Computed values

Within GFN1-xTB (tight binding), simple cubic Ge is found to have an incompressibility of 100 GPa. When Ge (diamond, Fd-3m) is measured, the bulk modulus is 75 GPa (single crystal, adiabatic). Within PET-OMat-S (machine-learned potential), TiWZn6 in P4/mmm is found to have a lowest zone-center optical phonon frequency (negative if imaginary) of 112.3 cm⁻¹. NiZrHfP in P2_1/m, monoclinic was studied in PW91, where its electronic density of states near the Fermi level (within about 0.2 eV) equals 0.725 states/eV per atom. Cu3PAs in P-6m2, hexagonal (at a pressure of 4 GPa) was studied in GGA-PBEsol, where its cell volume per atom equals 16.2 Å3/atom. SnGeSi4O12 in C2, monoclinic (biaxial ε_∥ = -2%, (001) plane) was studied in mBJ, where its calculated E_g (direct) equals 5.781 eV. Ta2O5 in Pbam, orthorhombic was studied in PBE0@PBE, where its calculated band gap E_g equals 5.60 eV. Measurements on Ta2O5 (Amm2) find a band gap of 4.0 eV (powder, diffuse reflectance). Within GGA-PBE, marcasite FeS2 (+1.6% strain along the [001] axis, no transverse cell relaxation) is found to have a strain energy E_s of 3.259 meV per atom and a stress along the uniaxial loading direction (positive for tension) of 4.731 GPa. cubic perovskite TiBaO3 (+2% strain along the [001] axis, no transverse cell relaxation) was studied in HSE, where its calculated band gap E_g equals 3.12 eV. As measured, unstrained TiBaO3 (Pm-3m) has a band gap of 3.41 eV (thermal gap from high-temperature equilibrium conductivity (above 600 C), conductivity minimum vs PO2). RhCoLi2O4 in C2/m, monoclinic (biaxial ε_∥ = -0.5%, (100) plane) was studied in PET-OMat-S (machine-learned potential), where its cell volume per atom equals 8.9 Å3/atom. Within RPBE, a 2D form of MoS2 is found to have a lowest zone-center optical phonon frequency (negative if imaginary) of 269.9 cm⁻¹. GaIn2BiO6 in R3, rhombohedral was studied in GGA-PBE, where its m_e* equals 0.58 m_0. Within GGA-PBE, a 2D form of PtHfSSe3 (both in-plane lattice constants changed by +3%) (remark: doubtful) is found to have an IP of 5.64 eV. Within r²SCAN, HfZrS4 in I-4m2 is found to have a Voigt–Reuss–Hill shear modulus of 34.34 GPa, an aggregate Young's modulus Y (VRH) of 86.25 GPa, a C11 of 202.6 GPa, a C12 of 43.41 GPa and a C13 of 29.66 GPa. Li3Ni4NbO8 in C2/m (spins alternating (110) planes) was studied in GGA-PBE (remark: doubtful), where its magnetic moment per atom equals 0.00 μB/atom. Cs2LiLaI6 in Fm-3m was studied in GGA-PBE, where its average ε_∞ equals 3.639. Within r²SCAN, PbTi2SiO6 in P4mm is found to have a volumetric mass density of 5.236 g cm⁻³, an average nearest-neighbor distance of 1.909 Å and a unit-cell parameter a of 5.253 Å. Ba2ZrTiO6 in P4/mmm was studied in rigid-ion Morse (force field), where its cell volume per atom equals 13.8 Å3/atom. HgPb2B2O6 in R-3m, rhombohedral was studied in MACE-MPA-0 (machine-learned potential), where its formation energy equals -1.66 eV atom⁻¹. ordered ZnGa1.5Al0.5O4 in R-3m, rhombohedral (biaxial ε_∥ = -0.75%, (0001) plane) was studied in HSE06@PBE, where its calculated E_g (direct) equals 4.832 eV. WP in F-43m, cubic (at a pressure of 10 GPa) was studied in GGA-PBE, where its electronic density of states near the Fermi level (within about 0.2 eV) equals 1.339 states/eV per atom and its enthalpy relative to the WC-type phase equals 1296 meV per atom. SnC3 in P-4m2, tetragonal (ε_[001] = -0.8%, uniaxial) was studied in PBE0@PBE, where its calculated E_g (direct) equals 2.131 eV. Within MACE-MPA-0 (machine-learned potential), Ga3InAl2N3As3 in P31m, trigonal is found to have a C44 of 35.50 GPa, a Poisson's ratio (Voigt–Reuss–Hill average) of 0.304, a H_V (empirical estimate) of 5.367 GPa, a longitudinal wave velocity of the polycrystalline aggregate of 4.922 km s⁻¹, a polycrystalline transverse sound velocity of 2.612 km s⁻¹ and a Debye temperature from elastic constants of 337.2 K. Cr2ZnO4 in Fd-3m, cubic (biaxial ε_∥ = +1.2%, (001) plane) was studied in rigid-ion Morse (force field) (remark: not the ground state), where its cell volume per atom equals 10.5 Å3/atom. Experiment gives unstrained Cr2ZnO4 (Fd-3m) a volume of 10.32 Å³/atom (298 K, diffraction). Within MACE-MPA-0 (machine-learned potential), ReWSr2O6 in Fm-3m, cubic is found to have a cell volume per atom of 13.5 Å3/atom. Within PBEsol+U, InMn2NaTe4 in I-42m, tetragonal is found to have a calculated E_g (direct) of 1.745 eV. Within optB88-vdW, SiSSe in P3m1, trigonal (lattice fixed to that of GeSSe) is found to have a Voigt–Reuss–Hill shear modulus of 20.62 GPa, an aggregate Young's modulus Y (VRH) of 49.35 GPa, a C11 of 100.8 GPa, a C12 of 28.98 GPa and a C13 of 6.47 GPa. Within GGA-PBEsol, H2TeO3 in P1, triclinic (at a pressure of 5 GPa) (remark: doubtful) is found to have a unit-cell parameter a of 4.134 Å, a b lattice parameter of 4.999 Å, a lattice parameter c of 5.691 Å, a shortest H–X distance (X in the first shell) of 1.020 Å and a longest H–neighbour distance in the first coordination sphere of 1.096 Å. Si2CGe in R3m, rhombohedral was studied in r²SCAN, where its Fermi-level density of states equals 0.161 states/eV per atom and its average v_F equals 6.398 10⁵ m/s. Pd2CoFe3 in P3m1, trigonal was studied in GGA-PBEsol (remark: doubtful: the run may have ended in a false, metastable or unconverged electronic or spin state), where its cell volume per atom equals 12.2 Å3/atom. ZnSnSi2O6 in C2/c, monoclinic (biaxially strained by +2.25% in the (100) plane, cell otherwise fixed) was studied in rSCAN, where its calculated band gap E_g equals 3.61 eV. LiPS3 in C2/m, monoclinic (ε_[010] = -1%, uniaxial) was studied in GGA-PBE, where its longest P–neighbour distance in the first coordination sphere equals 2.155 Å and its mean transverse strain ε_trans equals 0.287 %. Within PBE+U, CdCu2Eu2 in P4/mbm, tetragonal is found to have a magnetic moment per atom of 2.91 μB/atom.